Crystal  Space group  System  experiment  Method  Remark  Calculated direct gap Eg,dir [eV]
alpha-cristobalite SiO2  P43212  -  SiO2 (P42/mnm): optical gap = 8.75 eV (single crystal, 290 K, optical absorption threshold)  PBE+D3  -  6.720
(010)-oriented MgCd2S3 surface  No. 44  12.2 Å film  -  DFT (PBEsol)  -  2.012
BiSb3Se2Te4  No. 6  two-dimensional (2D) nanosheet, 2 layers  -  HSE06@PBE  -  0.700
HfO2 (hafnia)  No. 137  -  HfO2 (monoclinic, P21/c): smallest direct gap = 5.61 eV (powder, 300 K, diffuse reflectance)  AM05  -  4.814
BAs  P3m1  sheet, 1 layer  bulk BAs (zinc blende, F-43m): smallest direct gap = 4.12 eV (300 K, spectroscopic ellipsometry)  DFT-LDA  -  0.777
Bi3SbSeTe5  No. 8  -  -  HSE06 hybrid DFT  -  0.386
MgCdZnO3  No. 156  -  -  vdW-DF-C09  -  0.544
InTe (indium monotelluride)  No. 160  two-dimensional (2D) nanosheet, 1 layer  InTe (P63/mmc): band gap = 2.1 eV (film, 1 layer, scanning tunnelling spectroscopy)  PBE0@PBE  -  2.908
Pb2SSe  Pmn21  (100) surface, 8.6 Å film  bulk PbS0.5Se0.5 (alloy, Fm-3m): band gap = 0.33 eV (300 K)  r2SCAN meta-GGA  -  1.360
SnGe2STe2  Cm  (010) surface, 6.3 Å film  -  PBE0@PBE  -  1.842
SiSn  Amm2  -  -  DFT-LDA  -  0.274
(100)-oriented rutile tin dioxide surface  No. 136  9.5 Å film  bulk SnO2 (P42/mnm): band gap = 3.5 eV (approximate)  HSE06@PBE  -  3.151
InN  -  (11-20) film, about 7 Å thick  -  SCAN  -  0.789
(11-20)-oriented ordered Cd0.5Zn0.5Se surface  No. 156  8.2 Å film  bulk Cd0.5Zn0.5Se (alloy, F-43m): band gap = 2.1 eV (experimental value quoted from Adachi's 2009 compilation)  HSE06@PBE  -  2.608
(0001)-oriented CaMg2Sb2 surface  No. 164  7.5 Å film  -  HSE06@PBE  -  2.305
periclase (magnesium oxide)  -  (001) surface, 4.2 Å film  bulk MgO (rock-salt, Fm-3m): band gap = 7.8 eV (approximate)  WC  -  3.461
SnGe3Te4  Cm  -  -  HSE06 hybrid DFT  -  0.512
rutile (titanium dioxide)  -  -  smallest direct gap = 3.2 eV (rutile)  DFT-LDA  -  1.886
ordered Zr0.75Hf0.25Se2  No. 25  two-dimensional (2D) nanosheet, 2 layers  -  DFT-LDA  -  0.791
(010)-oriented ordered Al0.75In0.25N surface  No. 8  8.0 Å film  -  SCAN  -  1.915
LaYO3  P3m1  -  -  DFT (PBE)  -  4.464
(010)-oriented orthorhombic magnesium silicon nitride surface  No. 33  9.7 Å film  MgSiN2 (Pna21): smallest direct gap = 6.35 eV (film, optical transmittance)  DFT-LDA  -  3.154
Ag3SnP7  No. 11  -  -  HSE06@PBE  doubtful  1.270
(100)-oriented ordered Ba0.5Sr0.5F2 surface  No. 129  4.2 Å film  -  r2SCAN meta-GGA  -  6.603
RbTlTe  Pnma  -  -  HSE06@PBE  -  1.897
MgHf2O5  No. 63  -  -  LAK  -  5.486
Ag2ZnSnO4  C2/m  -  -  PBE0@PBE  -  2.610
(001)-oriented rock salt silver chloride surface  No. 225  8.4 Å film  bulk AgCl (Fm-3m): smallest direct gap = 5.15 eV  HSE06@PBE  -  4.050
rock-salt RbBr  Fm-3m  -  band gap = 7.2 eV (NaCl structure)  PBE+D3  -  4.370
Nb2O5 (niobium(V) oxide)  No. 59  (010) surface, 12.9 Å film  bulk Nb2O5 (orthorhombic, Pbam): band gap = 3.5 eV  DFT (PBEsol)  -  2.290
(010)-oriented ordered PbS0.5Te0.5 surface  No. 12  17.6 Å film  -  HSE06@PBE  -  1.185
GeSi2  No. 164  -  -  HSE06@PBE  -  1.860